Sr4Al2Ir2SbAsO6 (space group P4mm), spin-orbit: if heavy by Eliashberg theory (on r2SCAN's linear response, with PBEsol's spin-orbit correction) → superconducting transition temperature from isotropic Eliashberg theory 8.9 K, T_c (anisotropic Eliashberg, r2SCAN, any SOC correction included) 9.3 K, λ_ep 1.29, logarithmic average phonon frequency ω_log in r2SCAN, including any spin-orbit correction 8.7 meV, electronic heat capacity coefficient calculated with r2SCAN, after any correction for spin-orbit interaction 24.87 mJ/(mol K²), clean-limit λ_L (r2SCAN, SOC-corrected where applicable) 143 nm
AlRhO3 (space group P63/mmc), temperature: 300 by Boltzmann equation in the hybrid HSE06 → HSE06 lattice thermal conductivity κ_lat at 300 K, averaged over x, y and z 102.2 W m-1 K-1, smallest eigenvalue of κ_lat (HSE06, phonon BTE, T = 300 K) 39.19 W m-1 K-1, κ_ph anisotropy ratio (max/min, 300 K, HSE06-BTE) 3.41, HSE06 mean relative line width of the phonon modes at 300 K from the Peierls-Boltzmann equation 0.38 %, relative coherence contribution to the lattice thermal conductivity at 300 K (BTE, HSE06) 0.28 %
thallous triiodide (TlI3) (space group P-3c1), gap: HSE06, wavelength: 589, thickness: 500 by r2SCAN with independent particles and HSE06's gap, at long wavelengths → zero-frequency IPA refractive index n(0) 2.74, independent-particle birefringence Δn in the long-wavelength limit 0.075
CuHgCdInTe4 (space group I-4) by DFT-HSE06 → calculated bandgap 0.80 eV
Mg2IrAg (space group P63/mmc) by r2SCAN, intrinsic part, bands filled at 300 K → σ_SH (r2SCAN, spin ∥ spin current) 45 ħ/e S/cm, r2SCAN SHC 465 ħ/e S/cm
SrRh2B2 (space group I4/mmm) by DFT-PBEsol → magnetization M 0.00 μB per atom
MgCd (space group Pm-3m) by r2SCAN, from the optical spectrum → conduction-electron plasma energy 8.55 eV
LiBe2AlS4 (space group I-4) by DFT-r2SCAN → formation energy -1.31 eV atom⁻¹
cristobalite-like boron orthophosphate by DFT-r2SCAN → ρ_calc 2.79 g cm⁻³, energy above the convex hull of competing phases -185 meV/atom, atomisation energy per atom 5.97 eV atom⁻¹ [lab value: density 2.81 g/cm³]
PtIrO2 (space group R-3m) by DFT-r2SCAN → volume 12.4 A^3/atom
ScHfTiN3 (space group Imm2) by DFT-r2SCAN → compression modulus 257 GPa
La9Al5S21 (space group R3) by r2SCAN, of the electrons alone, at long wavelengths → birefringence magnitude 0.044, RI 2.464
CaSc2Hf3Co4Bi4Te2 (space group P3m1) by DFT-r2SCAN → formation energy -0.66 eV atom⁻¹
ScW2C3 (space group P63/mmc), wavelength: 633, thickness: 10 by PBEsol, from the optical spectrum → conduction-electron plasma energy 4.28 eV
InGaP2 (space group R3m) by DFT-HSE06 → calculated lowest direct bandgap 1.59 eV, calculated E_g^SOC 1.55 eV, ρ_calc 4.45 g cm⁻³, energy above the convex hull of competing phases 39 meV/atom [lab value: Ga0.5In0.5P (alloy, F-43m): band gap 1.9 eV (298 K, direct, random alloy (disordered Ga/In)); InGaP2 (alloy, F-43m): band gap 1.9 eV (295 K)]
Sr4V4O11 (space group Pm) by r2SCAN+U with the gap of HSE06, with independent particles → k_film(365 nm) 0.44, n (film, λ = 365 nm) 1.72